DFT results

| compound | symmetry | experimental value | functional | cell volume per atom [Å³ per atom] |
|---|---|---|---|---|
| B2 RhGa | Pm-3m | volume 13.55 Å³/atom (diffraction) | DFT-r2SCAN | 13.5 |
| Ba8Bi4O3 | I4/mmm | - | r2SCAN+rVV10 | 35.0 |
| Cu3AsSe3S | Cm | - | DFT-r2SCAN | 20.5 |
| Sc2CrC3 | Pbam | volume 11.17 Å³/atom (diffraction) | DFT-r2SCAN | 11.1 |